First-principles data

compound  symmetry  functional  average volume per atom [Å^3/atom]  measured
ordered Sc0.75Al0.25N  No. 215  PET-OMat-S (machine-learned potential)  13.6  -
Sb2Se3  No. 62  PET-MAD-S 1.6+D3(BJ) (machine-learned potential)  27.9  volume 27.09 Å³/atom (diffraction)